DFT results

Compound & Symmetry & Case & experiment & Theory & Remark & Result \\
\hline
CdZnTe2 & P3m1 & - & - & TPSS & - & calculated energy band gap 0.86 eV \\
CaAl2ZrO6 & P4/mmm & - & - & SCAN & doubtful: it includes the strain energy of another functional's geometry & ΔEf -3.33 eV/atom \\
B2 PtAl & Pm-3m & -1.5% biaxial strain in the (001) plane & unstrained PtAl (P213): density = 12.8 g/cm³ (X-ray) & PBE & - & mass density 12.51 g/cc; mean nearest-neighbour (NN) spacing 2.677 Å; d_min(Pt–first shell) 2.677 Å; longest center-to-vertex distance in the Pt coordination polyhedron 2.677 Å; perpendicular strain ε⊥ along the (001) normal 3.052 % \\
SrCaZr2O6 & P4/mmm & - & - & PBEsol & - & me* 0.50 m0 \\
fcc Pd & - & +0.5% uniaxial strain parallel to [111] & unstrained Pd (Fm-3m): volume = 14.71 Å³/atom (diffraction) & PBEsol & - & average volume per atom 14.6 A^3/atom \\
chalcopyrite MgSiN2 & - & -0.8% uniaxial strain parallel to [001] & - & r2SCAN & - & average volume per atom 10.5 A^3/atom \\
Pb2CGe & R3m & - & - & PBEsol & - & mass density 9.757 g/cc; mean nearest-neighbour (NN) spacing 2.320 Å; lattice parameter a 3.294 Å; unit-cell edge length c 27.12 Å; mean distance between the Pb site and its first-shell neighbors 3.041 Å \\
MnFeNi6 & P4/mmm & - & - & PBEsol & - & lattice parameter a 3.500 Å; unit-cell edge length c 7.004 Å; mass density 8.960 g/cc; mean nearest-neighbour (NN) spacing 2.461 Å \\
Rb4PtNiH4 & P4/mmm & with the lattice vectors of K4PtNiH4 & - & PBEsol & - & mean nearest-neighbour (NN) spacing 2.053 Å; mean distance between the Rb site and its first-shell neighbors 2.985 Å \\
ScSr2VO6 & P4/mmm & at a pressure of 6 GPa & - & PBEsol & - & calculated energy band gap 0.00 eV \\
Mo2SSe3 & Imm2 & (010)-plane biaxial strain: +1% & - & LDA & - & me* 0.60 m0 \\
HgCdSTe & R3m & at a pressure of 2 GPa & - & PBEsol & - & volumetric strain -3.666 % \\
LaAgO2 & P63/mmc & at 20 GPa & - & BLYP & without LO-TO splitting & top zone-centre optical mode 707 cm-1 \\
Fe3Pt4Ni5 & Pmmm & -1.2% uniaxial strain along [001] & - & MACE-MPA-0 (machine-learned potential) & - & energy relative to the unstrained structure 1.072 meV per atom; uniaxial stress (tension positive) -2.197 GPa \\
CdZn2O3 & I-4m2 & (001)-plane biaxial strain: +0.75% & - & PBEsol & - & energy relative to the unstrained structure 0.307 meV per atom; average of the two in-plane principal stresses (tension taken as positive) 0.544 GPa \\
MgHfTa2O8 & P2 & - & - & PBE & - & lattice parameter a 4.806 Å; b 5.762 Å; unit-cell edge length c 5.131 Å; mass density 8.097 g/cc; mean nearest-neighbour (NN) spacing 1.970 Å; β (conventional cell) 91.23 degrees \\
YAl2Ge2 & P-3m1 & - & volume = 20.52 Å³/atom (diffraction) & PET-MAD-S 1.6 (machine-learned potential) & - & average volume per atom 20.7 A^3/atom \\
Co6PtNi & P-6m2 & -1% uniaxial strain along [11-20] & - & EAM (force field) & - & average volume per atom 11.3 A^3/atom \\
Ta2NbVO10 & Pm & - & - & HSE06 & - & calculated energy band gap 2.78 eV \\
WMoO6 & Pmma & - & - & PET-OMAD-S (machine-learned potential) & - & average volume per atom 13.9 A^3/atom \\
zincblende GaP & F-43m & - & shear modulus = 55.3 GPa (isotropic average of measured elastic constants), Young's modulus = 140 GPa, C11 = 141.2 GPa (cubic ZnS structure), C12 = 62.5 GPa (cubic, single crystal), C44 = 70.47 GPa (zincblende, single crystal, 300 K, n-type, 1-8e16 cm-3) & PBE & - & Voigt–Reuss–Hill shear modulus 51.30 GPa; VRH Young's modulus 125.7 GPa; C11 124.8 GPa; C12 52.04 GPa; C44 64.57 GPa \\
Mg3CdHg2Te6 & Pm & - & - & HSE06@PBE & - & calculated energy band gap 1.10 eV \\
HoPtSb & F-43m & - & - & PET-OMat-S (machine-learned potential) & - & ΔEf -1.21 eV/atom \\
InSe & - & atomically thin sheet & - & PBE & without LO-TO splitting & top zone-centre optical mode 217 cm-1 \\